crystal; space group; system; functional; remark; result; experimental value
Mn3Fe2Ni5 intermetallic; P4/mmm, #123; -0.75% biaxial strain in the (001) plane; GGA-PBE; -; "density of states within about 0.2 eV of the Fermi level 0.976 states/eV per atom; spin polarisation near the Fermi level -67.34 %; largest spin moment on one atom 3.472 μB; energy relative to the unstrained cell 0.978 meV/atom; mean in-plane stress, positive in tension -1.246 GPa"; -
CuAu-I ordered InGaAs2; P-4m2; +1% uniaxial strain along [110]; GGA-PBE; -; "energy relative to the unstrained cell 0.437 meV/atom; uniaxial stress, positive in tension 0.534 GPa"; -
In5N2As3; C2; -0.5% biaxial strain in the (001) plane; LAK; -; volume 23 Å³/atom; -
Li4Ag2ZnGe (lithium silver zinc germanide); R3m, #160; +1.5% uniaxial strain along [0001]; SevenNet-0 (machine-learned potential); -; volume 16 Å³/atom; -
FeMn2Pt intermetallic; Pmmm, #47; -; PET-OMat-S (machine-learned potential); not the ground state; volume 12 Å³/atom; -
HfGe2NbO8; C222, #21; +2.4% uniaxial strain along [010]; GGA-PBE; -; "lattice constant a 5.469 Å; lattice constant b 10.45 Å; lattice constant c 5.468 Å; density 5.791 g/cm³; mean distance to the nearest neighbour 1.980 Å; shortest distance from O to its first shell of neighbours 1.956 Å"; -
YRu3Si2 (yttrium ruthenium silicide); P6/mmm, #191; -1.5% biaxial strain in the (11-20) plane, other dimensions held; revTPSS; -; density of states within about 0.2 eV of the Fermi level 0.853 states/eV per atom; -
VPt2Si3 (vanadium platinum silicide); Pmc2_1, #26; +2.4% biaxial strain in the (001) plane; GGA-PBEsol; -; "density of states within about 0.4 eV of the Fermi level 0.387 states/eV per atom; energy relative to the unstrained cell 17.02 meV/atom; mean in-plane stress, positive in tension 7.883 GPa"; -
calcite-type AlBO3; R-3c; -; GGA-PBEsol; -; bulk modulus 217 GPa; bulk modulus = 207.2 GPa (synchrotron powder XRD in a diamond anvil cell at room temperature)
vacancy-ordered double perovskite Rb2TeCl6; -; -; revPBE+D3(BJ); without LO-TO splitting; top optical phonon 285 cm-1; highest zone-centre phonon = 300 cm⁻¹ (powder, Raman)
Mn2CoPd intermetallic; P4/mmm, #123; -; GGA-PBEsol; -; energy of formation 0.0 eV/atom; -
In2GaAl3N6 (indium gallium aluminum nitride); Cm, #8; -2.4% biaxial strain in the (001) plane; GGA-PBE; doubtful; hole mass (harmonic mean over directions) 1.087 m_e; -
Sn3N4 (tin nitride); I-43d, #220; -; GLLB-SC; -; theoretical band gap 1.3 eV; Sn3N4 (Fd-3m): band gap = 1.6 eV (powder, soft X-ray absorption and emission spectroscopy)
TiNb2N3; C2/m; -; GGA-PBE; -; energy of formation -1.2 eV/atom; -
GaAl3PSbAs2; Amm2, #38; -; GGA-PBE; -; volume 24 Å³/atom; -
Li2O (lithium oxide); Pn-3m, #224; -; PBE+SOC; -; theoretical smallest direct gap 3.051 eV; -